Ca4Ta2O9 [P-3c1] / HSE06 hybrid DFT / computed direct gap Eg^dir 6.31 eV / density ρ 5.47 g/cc / formation energy with respect to competing phases -33 meV per atom
double perovskite NaLa2OsO6 / r2SCAN meta-GGA / magnetic moment 0.00 Bohr magnetons per atom
CuBS2 [I-42d] / HSE06 hybrid DFT / aa component of the lattice thermal conductivity tensor at room temperature (phonon Boltzmann equation, DFT-HSE06) 10.24 W m⁻¹ K⁻¹ / κ_lat along the b axis at room temperature from the phonon Boltzmann equation in HSE06 10.24 W m⁻¹ K⁻¹ / κL along c at room temperature (HSE06, phonon BTE) 12.04 W m⁻¹ K⁻¹ / mean free path above which phonons carry half of the heat at room temperature (Boltzmann transport, HSE06) 220.4 nm / κL,avg (300 K, isotopically pure, BTE, HSE06) 11.00 W m⁻¹ K⁻¹ / proportion of heat-carrying phonon scattering due to 4-phonon interactions at room temperature (Peierls-Boltzmann equation, HSE06 hybrid functional) 9.0 %
CaF2-type NiSi2 / r²SCAN, Reuss's bound at 300 K / r2SCAN Reuss-averaged bulk modulus at room temperature 154.7 GPa
trigonal hafnium zirconium selenide HfZr2Se6(0001) slab [P-3m1] / r²SCAN+rVV10 / ionization potential 5.94 eV
tetragonal intermetallic Hf2ReAg [P4/mmm] / the bands' velocities (r²SCAN, with PBEsol's spin-orbit correction) / bare plasma frequency from the r2SCAN functional, after any correction for spin-orbit effects 4.26 eV
orthorhombic MgGeN2 [Pna21] / HSE06 hybrid DFT / computed direct gap Eg^dir 4.14 eV / computed band gap with SOC 4.14 eV [experiment: MgGeN2 (Pna21): band gap 4.28 eV (film, optical transmittance)]
LaRh3P [I4mm], (110) surface / r2SCAN meta-GGA / vacuum work function 3.74 eV
hexagonal scandium osmium antimonide Sc6OsSb2 [P-62m] / r2SCAN meta-GGA / density ρ 5.79 g/cc / formation energy with respect to competing phases -12 meV per atom / cohesive energy Ec 4.91 eV atom⁻¹ / Fermi-level density of states 0.83 per eV per atom
rhombohedral ordered Zr0.2Ti0.8C [R-3m], no spin / r2SCAN meta-GGA / cell volume per atom 10.7 Å^3/atom
Np [Pnma] / r2SCAN meta-GGA / density ρ 21.66 g/cc / formation energy with respect to competing phases 0 meV per atom / cohesive energy Ec 4.36 eV atom⁻¹ / Fermi-level density of states 1.97 per eV per atom [experiment: density 20.45 g/cm³ (α (A24), X-ray), cohesive energy 109 kcal/mol]
orthorhombic intermetallic Mg5Tl2 [Ibam] / r2SCAN meta-GGA / formation energy per atom -0.06 eV atom⁻¹